Calculated properties

With PBEsol+SOC, we obtain for tetragonal Hf5MoCo4 (space group P4/mmm) a magnetic moment of 0.19 Bohr magnetons per atom.
With DFT-r2SCAN, we obtain for SrZrWO6 (space group P312) a heat of formation of -3.10 eV atom⁻¹.
Calculations on rhombohedral ordered Mg0.25Cd0.5Zn0.25Te (space group R3m) (biaxial ε_∥ = -2.25%, (0001) plane) with DFT-r2SCAN yield a hole eff. mass (directional harmonic avg.) of 0.341 m_e, an elastic strain energy of 8.475 meV/atom and an average in-plane normal stress (+ tensile, − compressive) of -1.780 GPa.
Calculations on CoPd2 (space group Immm) with MEAM (force field) (remark: without LO-TO splitting) yield a maximum zone-center phonon frequency (no LO-TO splitting) of 268 cm^-1.
With DFT-r2SCAN, we obtain for tetragonal Ag8Ge (space group I4/mmm) (keeping the Pd8Ge lattice) a B_0 of 224 GPa.
Calculations on monoclinic silver metavanadate (space group C2/m) with PBE0 yield a calculated electronic band gap of 3.64 eV.
With vdW-DF-cx, we obtain for anti-K2NiF4-type Ca4As2O a calculated electronic band gap of 1.30 eV.
Calculations on Ba4Pt (space group Pm-3m) with DFT (LDA) yield a B_0 of 29 GPa.
Calculations on Fe2AlB2 MAB phase (two-up, one-down spin sequence) with MS-B86bl yield a magnetic moment of 0.14 Bohr magnetons per atom. In the lab, Fe2AlB2 (Cmmm) shows a saturation moment per atom of 0.48 μB (2 K, saturation magnetisation).
With DFT-PBEsol, we obtain for Ba4Zn6TlInSn8 (space group I-42m) (remark: doubtful) a density of states within about 0.4 eV of the Fermi energy of 0.252 states/eV per atom.
Calculations on B3 magnesium telluride with HSE06+BSE yield a R(589 nm) of 21.89 % and a n(589 nm) of 2.758.
With DFT-PBEsol, we obtain for tetragonal CoNi2Pd (space group P4/mmm) (biaxial ε_∥ = -2%, (001) plane) a lattice parameter a of 2.512 Å, a unit-cell edge length c of 7.193 Å, a ρ_calc of 10.35 g/cm^3, an average nearest-neighbor distance ⟨d_NN⟩ of 2.452 Å, a shortest Co–neighbor distance in the first coordination shell of 2.432 Å and a distance from Co to its farthest first-shell neighbor of 2.512 Å.